Computed values

Compound  Space group  measured  Method  Formation energy [eV/atom]
CsSnI2Cl  Pnma  -  r2SCAN+rVV10  -1.27
PdGa  P213  formation enthalpy -143 kJ/mol, or -0.742 eV per atom (give or take 0.024, by high-temperature direct synthesis calorimetry)  LDA  -0.70
sodium borofluoride  I41/a  NaBF4 (Cmcm): formation enthalpy -1843.5 kJ/mol (298 K)  r2SCAN  -3.16
RhCuBe2  P4/mmm  -  r2SCAN  -0.46
CaRhSn2  Cmcm  -  r2SCAN  -0.70
Rb3K8Ca2H7  I4/mmm  -  r2SCAN  -0.26
Ca2HoBiO6  R3  -  r2SCAN  -2.68
NaAg6Te4  I4/mmm  -  r2SCAN+rVV10  -0.18
CaLaSi2H2  Amm2  -  PBEsol  -0.64
Cs3CdI4Cl  I4/mcm  -  r2SCAN+rVV10  -1.54
neodymium pyrosilicate  P21/c  -  r2SCAN  -3.45
BiAl2Se4  P4/nnc  -  r2SCAN+rVV10  -0.85